alpha-cristobalite gallium(III) phosphate
functional: DFT-HSE06
calculated least direct gap: 6.63 eV
calculated band gap with spin-orbit coupling: 6.62 eV
measured: GaPO4 (P3121): band gap 7.1 eV

Sr2PdO3 (space group Immm)
functional: DFT-HSE06
calculated least direct gap: 2.29 eV

Zn2TeSe (space group R3m)
functional: DFT-HSE06
calculated least direct gap: 1.55 eV
calculated band gap with spin-orbit coupling: 1.26 eV
measured: ZnSe0.5Te0.5 (alloy, F-43m): band gap 2.12 eV

CdGaON (space group Pca21)
functional: DFT-HSE06
calculated least direct gap: 1.68 eV

CaCu2O2 (space group #141)
functional: DFT-HSE06
calculated least direct gap: 2.75 eV